Simulation summary

PBE+D3(BJ) gives an ultrathin sheet of tetragonal Ge<sub>2</sub>CO<sub>2</sub> (I-4m2, no. 119) (thickness 1 layer) an E<sub>vac</sub> − E<sub>VBM</sub> of 7.54 eV. DFT (PBE) predicts that MgZn2S2Se (I-4m2) has a lattice parameter along the a axis of 3.978 Å, a lattice parameter c of 16.85 Å, a mass density of 3.713 g/cm3, an average nearest-neighbor distance of 2.409 Å and a minimum nearest-neighbour distance of 2.384 Å. PBE+D3(BJ) predicts that a (11-20) slab of trigonal Cu<sub>2</sub>AlGaO<sub>4</sub> (P-3m1, no. 164) (4.4-Å-thick slab) (remark: doubtful: it includes the strain energy of another functional's geometry) has an E<sub>surf</sub> of 1.69 J m⁻². DFT (PBE) gives a (010) slab of monoclinic NiAg<sub>2</sub>Cu<sub>2</sub>Al<sub>5</sub> (Cm, no. 8) (8.2-Å-thick slab) (remark: doubtful) a density of states within about 0.2 eV of the Fermi energy of 0.330 states/eV per atom. DFT (PBE) gives orthorhombic ordered W<sub>0.5</sub>Mo<sub>0.5</sub>Si<sub>2</sub> (Cmmm, no. 65) a volume of 13.7 Å^3/atom. DFT (PBE) gives a (100) slab of orthorhombic CoAgIr (Imm2, no. 44) (4.0-Å-thick slab) (remark: doubtful) an electron spin polarization in an energy window around E<sub>F</sub> of -57.22 %. r2SCAN meta-GGA gives a (11-20) slab of rhombohedral InBP<sub>2</sub> (R3m, no. 160) (3.6-Å-thick slab) a calculated band gap of 1.42 eV. DFT (PBE) predicts that a (111) slab of cubic Ta<sub>3</sub>Cu (Pm-3m, no. 221) (9.3-Å-thick slab) has a work function Φ of 4.64 eV. RPBE gives a (100) slab of orthorhombic ordered Sn<sub>0.5</sub>Si<sub>0.5</sub>O<sub>2</sub> (Pmn2<sub>1</sub>, no. 31) (4.5-Å-thick slab) (remark: doubtful: it includes the strain energy of another functional's geometry) an E<sub>surf</sub> of 1.22 J m⁻². WC gives tetragonal CdSc<sub>2</sub>Se<sub>4</sub> (P-42m, no. 111) a calculated band gap of 1.55 eV. r2SCAN meta-GGA predicts that monoclinic ScInAl<sub>2</sub>N<sub>4</sub> (Pm, no. 6) (remark: doubtful) has a reciprocal of the direction-averaged inverse hole effective mass of 1.364 mₑ. DFT (PBE) predicts that the point defect Co<sub>Ni</sub> (next to 4 Pt and 6 Si) in monoclinic Pt<sub>4</sub>Ni<sub>4</sub>Ge<sub>3</sub>Si<sub>5</sub> (Pm, no. 6) (site fraction 1/8) has a density of states within about 0.4 eV of the Fermi energy of 0.275 states/eV per atom. In the lab, GeS0.5Se0.5 (alloy, Pnma) shows an ionisation energy of 5.6 eV (XPS). rVV10 gives an ultrathin sheet of monoclinic ordered GeS<sub>0.5</sub>Se<sub>0.5</sub> (P2<sub>1</sub>/m, no. 11) (thickness 1 layer) an E<sub>vac</sub> − E<sub>VBM</sub> of 4.85 eV. r2SCAN+D3(BJ) gives the (010) surface of AlNbO4 (Pbcn) (5.6 Å film) an E<sub>vac</sub> − E<sub>VBM</sub> of 7.76 eV. HSE06@PBE gives monoclinic ordered SnS<sub>1.5</sub>Se<sub>0.5</sub> (Pm, no. 6) a calculated band gap of 1.36 eV. DFT (PBEsol) predicts that rhombohedral InGa<sub>3</sub>Al<sub>2</sub>N<sub>6</sub> (R3, no. 146) has a lattice parameter along the a axis of 5.572 Å and a lattice parameter c of 15.60 Å. PET-OMat-S (machine-learned potential) gives a (11-20) slab of rhombohedral Ru<sub>2</sub>NiCu (R-3m, no. 166) (6.5-Å-thick slab) an E<sub>surf</sub> of 2.30 J m⁻². r2SCAN meta-GGA gives the (11-20) surface of CuPt-ordered In2AsSb (R3m) (6.7 Å film) a conduction band minimum below the vacuum level of 4.47 eV. DFT (PBE) predicts that a (110) slab of orthorhombic HfTiGe<sub>2</sub>Si<sub>2</sub> (F222, no. 22) (6.5-Å-thick slab) has a density of states within about 0.2 eV of the Fermi energy of 0.468 states/eV per atom. DFT (PBE) gives a (110) slab of cubic AlN (F-43m, no. 216) (9.3-Å-thick slab) (remark: doubtful: it includes the strain energy of another functional's geometry) an E<sub>surf</sub> of 2.25 J m⁻². r2SCAN meta-GGA predicts that a (010) slab of orthorhombic LaAu (Cmcm, no. 63) (5.7-Å-thick slab) has a work function Φ of 2.61 eV. DFT (PBEsol) gives orthorhombic Fe<sub>2</sub>Co<sub>3</sub>PtNi<sub>2</sub> (Pmmm, no. 47) a density of states within about 0.4 eV of the Fermi energy of 0.920 states/eV per atom, an electron spin polarization in an energy window around E<sub>F</sub> of -39.77 % and a max. atomic spin moment m<sub>s</sub> of 2.809 μB. DFT (PBEsol) gives a (110) slab of orthorhombic FeCo<sub>2</sub>Pt (Pmmm, no. 47) (6.3-Å-thick slab) a magnetization M of 1.68 Bohr magnetons per atom. Measurements on SnSe (orthorhombic (GeS-type, Pnma)) find an electron affinity of 4.03 eV ((100) face, photoemission plus optical absorption). HSE06 hybrid DFT predicts that a (001) slab of rock-salt SnSe (12.0-Å-thick slab) has a conduction band minimum below the vacuum level of 3.39 eV. HSE06+D3(BJ) gives the point defect Sn<sub>Al</sub> in trigonal AlSb (P3m1, no. 156) (site fraction 1/18) (remark: doubtful) a net spin magnetization integrated over the cell of 1 μB. PET-OMAD-S (machine-learned potential) gives a neutral W-on-Ti antisite in TiW2B6 (R-3m) (36-atom cell, from the pure elements) a formation energy E<sub>f</sub> of 3.38 eV. DFT (PBEsol) gives MgCd2ZnTe2Se2 (P1) a mass density of 5.206 g/cm3, an average nearest-neighbor distance of 2.563 Å, a lattice parameter along the a axis of 6.146 Å, a cell length b of 6.151 Å, a lattice parameter c of 7.500 Å and an avg. distance from Te to its 4 NNs of 2.750 Å. DFT (PBE) gives the (11-20) surface of LiNiO6I (P312) (9.9 Å film) an E<sub>surf</sub> of 1.22 J m⁻². DFT (PBEsol) gives orthorhombic LiSi<sub>2</sub>N<sub>3</sub> (Cmc2<sub>1</sub>, no. 36) a formation energy of -1.30 eV per atom. DFT (PBE) gives tetragonal Ba<sub>2</sub>LaCu<sub>2</sub>TaO<sub>8</sub> (P4/mmm, no. 123) a density of states within about 0.4 eV of the Fermi energy of 0.152 states/eV per atom. DFT-LDA predicts that a (110) slab of cubic CrFeCoZn (F-43m, no. 216) (8.2-Å-thick slab) (remark: doubtful) has a density of states within about 0.2 eV of the Fermi energy of 1.194 states/eV per atom, an electron spin polarization in an energy window around E<sub>F</sub> of -17.64 % and a max. atomic spin moment m<sub>s</sub> of 2.955 μB. r2SCAN meta-GGA gives a (001) slab of C54 TiGe<sub>2</sub> (8.8-Å-thick slab) (remark: doubtful: it includes the strain energy of another functional's geometry) an E<sub>surf</sub> of 1.68 J m⁻².